First-principles data

[MACE-MPA-0 (machine-learned potential)] PbSbO3 in Fm-3m, no. 225 (remark: doubtful): formation enthalpy = -1.30 eV/atom
[WC] MgCdZn2O4 in P3m1 (remark: doubtful: it includes the strain energy of another functional's geometry): formation enthalpy = -1.66 eV/atom
[PBEsol] Ba2LaAg5O6 in C2/m, no. 12: formation enthalpy = -1.40 eV/atom
[LDA] ordered Ga0.5Al0.5N in I4_1/amd, no. 141 (remark: doubtful: it includes the strain energy of another functional's geometry): formation enthalpy = -0.94 eV/atom
[LAK] B4Ge in R-3m, no. 166: formation enthalpy = 0.38 eV/atom
[PBEsol] Zr4C3N in R-3m, no. 166: formation enthalpy = -1.23 eV/atom
[PBE] Li2ZnNb2O7 in I4/mmm, no. 139: formation enthalpy = -2.14 eV/atom
[PBE] Ge2Bi2Te5 in Cm, no. 8: formation enthalpy = -0.11 eV/atom; vs measured: Ge2Bi2Te5 (P-3m1): formation enthalpy -210 kJ/mol (powder, 298 K, EMF of concentration cells)
[r²SCAN] Zr3Sn in Fm-3m: formation enthalpy = -0.23 eV/atom
[PET-OMAD-S (machine-learned potential)] MoReTe4, atomically thin sheet: formation enthalpy = -0.02 eV/atom
[LDA] AgInSTe in P1 (remark: doubtful: it includes the strain energy of another functional's geometry): formation enthalpy = -0.28 eV/atom
[PET-OMat-S (machine-learned potential)] FePdB2 in I-4m2: formation enthalpy = -0.13 eV/atom